Relaxed structures from a DFT study of GaAs (F-43m) with Sc on 6.25% of the Ga sites (1.4×10²¹ cm⁻³); periodic array of neutral dopants, at the undoped r2SCAN lattice

They can include metastable forms, forms that only their symmetry keeps from distorting, and reference structures, such as a clean host or a free molecule. Many lattices were held, and may come from another functional.

A doped cell (Ga15ScAs16), relaxed in r2SCAN on the undoped crystal's lattice:
{"group": "I-43m", "cell": {"a": 11.336}, "sites": [["As", "8c", 0.1318, 0.1318, 0.1318], ["As", "24g", 0.1237, 0.1237, 0.6254], ["Ga", "6b", 0, 0, 0.5], ["Ga", "24g", 0.0007, 0.2524, 0.2524], ["Sc", "2a", 0, 0, 0]]}
